{"formula": "δ-HfN", "case": "-0.8% biaxial strain parallel to (001)", "xc": "DFT (PBE)", "min. optical phonon freq. at Γ (imag. as negative) [cm^-1]": 478.6}
{"formula": "cubic perovskite BaMoO3", "sg": "Pm-3m, cubic", "case": "+2% (110) biaxial strain, out-of-plane dimension fixed", "xc": "DFT (PBEsol)", "E(ε) − E(0) [meV atom⁻¹]": 13.27, "average in-plane normal stress (+ tensile, − compressive) [GPa]": 8.093}
{"formula": "BaSrPt2O6", "sg": "P-6m2, hexagonal", "case": "external pressure of 5 GPa", "xc": "r2SCAN meta-GGA", "change in cell volume [%]": -4.959}
{"formula": "VWO5", "sg": "Pmn21", "case": "+2.4% biaxial strain in the (001) plane, other dimensions held", "xc": "r2SCAN meta-GGA", "net spin moment [Bohr magnetons per atom]": 0.14}
{"formula": "W4S3Se5", "sg": "Cm, monoclinic", "case": "+1.5% (100) biaxial strain, out-of-plane dimension fixed", "xc": "GFN1-xTB (tight binding)", "calculated minimum direct energy gap [eV]": 1.644}
{"formula": "AlB7P8", "sg": "Imm2, orthorhombic", "xc": "PBE+D2", "DOS near EF (about ±0.4 eV) [states/eV per atom]": 0.052}
{"formula": "NbVO5", "sg": "Cm, monoclinic", "case": "-1.6% biaxial strain parallel to (001)", "xc": "rSCAN", "electron band mass [m₀]": 1.51}
{"formula": "rutile GeO2", "observed": "band gap 4.68 eV (rutile, 10 K, optical absorption)", "xc": "DFT (PBE)", "calculated bandgap [eV]": 1.53}
{"formula": "MgGeN2", "sg": "P3m1, trigonal", "case": "+3% (0001) biaxial strain, out-of-plane dimension fixed", "xc": "DFT (PBEsol)", "remark": "without LO-TO splitting", "highest phonon wavenumber at q = 0 (without LO–TO splitting) [cm^-1]": 780}
{"formula": "HfMoN", "sg": "Pm, monoclinic", "xc": "r2SCAN meta-GGA", "cell volume per atom [Å^3/atom]": 13.5}
{"formula": "Pd2Se3S", "sg": "P21, monoclinic", "case": "ε = +1% along [010], all other strain components zero", "xc": "rev-vdW-DF2", "calculated bandgap [eV]": 0.00}
{"formula": "ScHfMo2Ga2", "sg": "Amm2, orthorhombic", "case": "-3% uniaxial deformation along [010]", "xc": "DFT (PBEsol)", "remark": "doubtful: the average over energy may be far from the value at the Fermi level itself, and can even change the other way", "DOS near EF (about ±0.4 eV) [states/eV per atom]": 0.715}
{"formula": "Sb2Te3", "sg": "R-3m", "observed": "volume 31.97 Å³/atom (302 K, diffraction)", "xc": "r2SCAN+D4", "cell volume per atom [Å^3/atom]": 33.0}
{"formula": "elpasolite Cs2LiLaCl6", "xc": "PBE0@PBE", "remark": "doubtful: the result may have an error that comes from the set-up or the analysis", "calculated bandgap [eV]": 9.00}
{"formula": "Mg3ZnSn2O8", "sg": "R-3m, rhombohedral", "xc": "rigid-ion Morse (force field)", "single-crystal elastic constant C44 [GPa]": 43.80, "isotropic Poisson ratio (VRH)": 0.353, "longitudinal wave velocity of the polycrystalline aggregate [km/s]": 6.452, "polycrystalline shear wave velocity [km/s]": 3.079, "Debye temperature from elastic constants [K]": 456.6}
{"formula": "CrTiCN", "sg": "Cm, monoclinic", "xc": "DFT (PBE)", "DOS near EF (about ±0.4 eV) [states/eV per atom]": 0.353, "maximum local spin moment [Bohr magnetons]": 1.564}